{"formula": "NbMo3Se6Te2", "sg": "Cm", "xc": "r2SCAN+D3(BJ)", "atomic volume [Å^3/atom]": 22.1}
{"formula": "N-Nb2O5", "sg": "C2/m", "case": "-1% biaxial strain in the (001) plane", "xc": "r²SCAN", "atomic volume [Å^3/atom]": 13.9, "measured": "unstrained Nb2O5 (C2/c): volume = 11.91 Å³/atom (diffraction)"}
{"formula": "SnW2O8", "sg": "P-3m1", "xc": "MACE-MPA-0+D3(BJ) (machine-learned potential)", "atomic volume [Å^3/atom]": 17.1}
{"formula": "CuScTe2", "sg": "I-42d", "xc": "HSE06", "atomic volume [Å^3/atom]": 30.8}